Within PBE, ordered CdS0.6Se0.4 [Cm] is found to have a mean interatomic distance between cadmium and its 4 nearest neighbouring atoms of 2.613 Å.

Within PBE, the (010) Ga2Te3 surface [Cc] (19.3 Å film) is found to have an electron affinity of 4.30 eV.

A (0001) thin film of In2O3 (about 10 Å thick, with Y for the outermost In) was studied in RPBE, where its ionization potential equals 3.54 eV.

Experiment gives BaNb2O6 (P21/c) a volume of 13.86 Å³/atom (diffraction). Within r2SCAN, BaNb2O6 [P-31m] is found to have a mean atomic volume of 15.6 A^3/atom.

the (11-20) LaO3Y surface [P-3m1] (7.6 Å film) was studied in PBE (remark: doubtful: it includes the strain energy of another functional's geometry), where its E_surf equals 1.15 J/m^2.

the (11-20) As3Ga2In surface [P3m1] (6.3 Å film) was studied in vdW-DF-cx, where its ionization potential equals 5.00 eV.

The point defect Sn_{Bi} in a sheet of BiSSbTe2 (1 in 4) was studied in HSE06, where its calculated largest E_g near the Fermi energy equals 0.460 eV and its calculated E_gap (HOMO-LUMO) equals 0.000 eV.

the (010) TiW2 surface [Cmmm] (20.2 Å film) was studied in PBE, where its ⟨d_NN⟩ equals 2.699 Å, its slab thickness between the outermost nuclei equals 17.86 Å and its minimum interatomic distance equals 2.681 Å.

PtSe2 [Pa-3] was studied in MACE-MPA-0 (machine-learned potential), where its E_f equals -0.22 eV atom⁻¹.

CoMoSi [F-43m] was studied in LAK, where its largest atomic spin magnetic moment equals 0.504 Bohr magnetons.

Fe substituting for Ga (site 2 of 2) in In3Ga2AlN6 [P3m1] (1 in 6) was studied in r2SCAN, where its total spin magnetic moment of the cell equals 5 Bohr magnetons and its largest atomic spin magnetic moment equals 3.600 Bohr magnetons.

Within PBEsol, Ge2O6Ti [C2] is found to have an E_f of -2.13 eV atom⁻¹.